r2SCAN+U predicts that LiMg4AlV4O10 in #2 has a crystallographic density Dx of 4.36 g/cm³ and an energy relative to competing phases of 30 meV/atom.
DFT-r2SCAN gives ScHf5O11(OH) in #14 a crystallographic density Dx of 9.01 g/cm³, an energy relative to competing phases of 10 meV/atom and an atomization energy per atom of 7.39 eV atom⁻¹.
r2SCAN+rVV10 predicts that AgAlP2S6 in C2 has a compression modulus of 36 GPa.
DFT-HSE06 predicts that InGaS2 in #11 has a computed band gap Eg of 2.1 eV.
r2SCAN+U predicts that Sc3IrV4O16 in #3 has a crystallographic density Dx of 5.28 g/cm³ and an energy relative to competing phases of 63 meV/atom.
r2SCAN, averaged at 300 K, over all directions predicts that LiZnBeAlS4 in #7 has an average hole effective mass of 1.53 m_0.
DFT-r2SCAN predicts that Cu2ZrSe3 in C2/m has an E_form of -0.9 eV atom⁻¹.
DFT-r2SCAN predicts that Ba3PbZrS6 in #167 has an average volume per atom of 28 Å³/atom.
r2SCAN+rVV10 gives Ga2AsP in Pmc21 an E_form of -0.5 eV atom⁻¹.
HSEsol gives La2GaAlO6 in R-3 a magnetization M of 0.0 Bohr magnetons per atom.
DFT-r2SCAN predicts that RbSrBO3 in #198 has a crystallographic density Dx of 3.36 g/cm³, an energy relative to competing phases of 35 meV/atom and an atomization energy per atom of 5.55 eV atom⁻¹.
DFT-r2SCAN gives a neutral Te vacancy in K2Mo3Te4 in Pm-3m (Te-rich) a defect formation energy of 2.8 eV.
r2SCAN+rVV10 predicts that Ta3MoS8 in #8 has an E_form of -1.2 eV atom⁻¹.
DFT-HSE06 predicts that Mg3V2O8 in #166 has an average volume per atom of 11 Å³/atom.
DFT-r2SCAN gives ZnInGaSnN4 in #113 an average volume per atom of 13 Å³/atom.
r2SCANh predicts that Li3ZrNbTe2O12 in #1 has an E_form of -2.2 eV atom⁻¹.
DFT-r2SCAN predicts that the (102) surface of Zn3CoSe4 in I-42m has a specific surface energy of 0.5 J/m2.
r2SCAN+rVV10 gives NaAlSiTeSe2S in #1 a compression modulus of 18 GPa.
B3LYP predicts that PrCu16Zn7AlGe7S32 in #8 (remark: 4f levels left out) has a computed band gap Eg of 1.8 eV.
DFT-r2SCAN predicts that Nb4Ru5Sn4 in #215 has a crystallographic density Dx of 9.29 g/cm³, an energy relative to competing phases of 82 meV/atom, an atomization energy per atom of 5.68 eV atom⁻¹ and an electronic DOS g(EF) of 0.92 per eV per atom.
DFT-r2SCAN predicts that Zr4Mn3Fe3Pd2 in #187 has an elastic shear modulus of 66 GPa and a Young's modulus of 168 GPa.
DD-RSH-CAM with spin-orbit coupling gives scheelite-type BaWO4 a computed Eg^dir − Eg (DD-RSH-CAM) of 0.07 eV.
r2SCAN+rVV10 predicts that CaTh2N3 in #164 has an E_form of -1.7 eV atom⁻¹.
HSE06+D3 predicts that Ca5TeSe3S in #160 has an E_form of -2.3 eV atom⁻¹.
DFT-r2SCAN predicts that Ba5PtTi24O54 in #25 has a crystallographic density Dx of 4.62 g/cm³, an energy relative to competing phases of 20 meV/atom and an atomization energy per atom of 6.63 eV atom⁻¹.
a hybrid's calculation of manganese's light (HSE06 ΔSCF on r2SCAN+U's structure, scaled to measurement) gives LiCaLaWO6 in #4 an Eem(Mn²⁺) of 1.87 eV.
DFT-r2SCAN predicts that KPt4Cu in P-6m2 has an elastic shear modulus of 65.9 GPa and a Young's modulus of 172 GPa.
DFT-r2SCAN predicts that the (1 1 1) surface of orthorhombic Sr2Ge (remark: on (111), C next to Sr, H to Ge and Sr) has a dissociative adsorption barrier of gas-phase CH4 (r2SCAN) of 0.80 eV, a r2SCAN activation energy for dissociation of adsorbed CH4 of 0.97 eV, a transition-state energy ETS for dissociative adsorption of CH4 (r²SCAN) of 0.80 eV and an EFS(CH4 dissociation, adjacent fragments, r²SCAN) of -0.56 eV.
DFT-PBEsol predicts that LiNbO3-type FeScO3 in R3c has a compression modulus of 177 GPa.
DFT-HSE06 predicts that WSi2N4 in #160 has a computed smallest valence-to-conduction band separation at the same k-point of 3.36 eV and a computed band gap with SOC of 2.95 eV.
r2SCAN, with faces that a learned potential relaxed and DFT didn't gives Cd2GaTaN4 in #121 (face: (0 0 1)) a 5 nm particle formation energy from slabs optimized with a machine learning potential rather than DFT of -0.211 eV atom⁻¹.
DFT-r2SCAN gives CrAsO4 in #62 an average volume per atom of 11 Å³/atom.